Simulation summary

| Formula | Space group | Case | Functional | Remark | Result | experiment |
|---|---|---|---|---|---|---|
| Hf2PbC | P63/mmc | - | PBEsol | - | DOS near EF (about ±0.2 eV) 0.387 states/eV per atom | - |
| Ti4AlC2O | P-6m2 | - | AM05 | - | atomic volume 11.6 Å3/atom | - |
| MoPd7 | I4/mmm | - | HSE06 | - | ΔHf -0.10 eV per atom | - |
| V2WSi6 | C222 | - | MACE-MPA-0 (machine-learned potential) | without LO-TO splitting | highest phonon wavenumber at q = 0 (without LO–TO splitting) 423 cm-1 | - |
| Sn3O4 | P21/c | - | rVV10 | - | calculated minimum vertical band gap 2.338 eV | - |
| TeS2 | P63/mmc | - | r²SCAN+D3(BJ) | - | ΔE relative to P212121 196.5 meV per atom | - |
| IFCl2 | P-1 | - | vdW-DF-C09 | - | harmonic mean of the directional hole effective masses 2.482 m₀; shear modulus (VRH average) 9.33 GPa; Hill Young's modulus EH 23.94 GPa; νH 0.283 | - |
| Ti5Ru3 | P4/mmm | +2.4% biaxial strain in the (100) plane | HSE06 | - | calculated VBM–CBM gap 0.00 eV | - |
| SrAgAs | P63/mmc | - | PBEsol | - | compression modulus 56 GPa | - |
| Hf5SSe5Te4 | P3m1 | - | HSE06+D3(BJ) | - | calculated VBM–CBM gap 0.00 eV | - |
| Hg3Al2Se6 | R3 | - | PBEsol | - | atomic volume 27.3 Å3/atom | - |
| Nb2GeAs3 | P-4m2 | - | PBEsol+DMFT | - | max. long-lived d moment (PM state) 0.058 μB; largest instantaneous d-shell magnetic moment 1.711 μB; ratio of the quasiparticle effective mass to the band mass 1.064 | - |
| C4H8N2O4 | C2/m | under an applied pressure of 8 GPa | HSE06+D3 | - | lattice parameter a 8.162 Å; b-axis length 10.22 Å; c lattice constant 3.406 Å; mass density 1.833 g/cm^3; mean nearest-neighbor separation 1.118 Å; minimum first-shell coordination distance d_min of N 1.023 Å | C4H8N2O4 (C2/m): a = 8.205, b = 10.506, c = 4.146 Å (X-ray diffraction, on the paper's own axes) |
| Zr4MoN4 | I4/m | (001) in-plane biaxial strain of +0.75% | PBEsol | - | atomic volume 12.6 Å3/atom | - |
| TiMoS2Se2 | P3m1 | - | r²SCAN+rVV10 | - | calculated VBM–CBM gap 0.00 eV | - |
| Pb3MgHg2Te6 | Cmmm | under an applied pressure of 8 GPa | r²SCAN | - | atomic volume 27.6 Å3/atom | - |
| Ba3LaZn4 | P4/mmm | - | AM05 | doubtful: it includes the strain energy of another functional's geometry | ΔHf -0.13 eV per atom | - |
| NaLi3O4 | P1 | ordered, space group Cm | PBEsol | doubtful: the cells may differ in a second way, such as a distortion that only some of them made, so their differences needn't come from the stated change | calculated VBM–CBM gap 2.04 eV | - |
| Au7Pd2In2 | Immm | - | r²SCAN | - | mass density 14.96 g/cm^3; mean nearest-neighbor separation 2.818 Å; lattice parameter a 4.127 Å; b-axis length 7.767 Å; c lattice constant 12.61 Å; ⟨dNN⟩ (Pd site, 12-fold coordination) 2.902 Å | - |
| PbS | Cmcm | at 2 GPa | RS-DDH | - | absorption edge at α = 10 μm⁻¹ 2.064 eV; R at 589 nm 42.59 %; refractive index at 589 nm 4.691; refractive index at 193 nm 1.236; k at 193 nm 2.078 | PbS (Fm-3m) at ambient pressure: refractive index = 4.24 (at 1900 nm) |
| Ga7P2Bi2Sb3 | R3m | under an applied pressure of 6 GPa | optPBE-vdW | - | atomic volume 25.7 Å3/atom | - |
| Pb3O4 | Pbam | -0.5% axial strain in the [100] direction | HSEsol+SOC | - | calculated VBM–CBM gap 1.91 eV | unstrained Pb3O4 (red lead, P42/mbc): band gap = 2.14 eV |
| Y5As | R-3m | - | LDA | doubtful: it includes the strain energy of another functional's geometry | ΔHf -0.36 eV per atom | - |
| ε-FeSi | - | +3% axial strain in the [110] direction | GLLB-SC | - | calculated VBM–CBM gap 0.32 eV | unstrained FeSi (cubic, P213): band gap = 0.06 eV (approximate, below 100 K; gap closes at higher temperature) |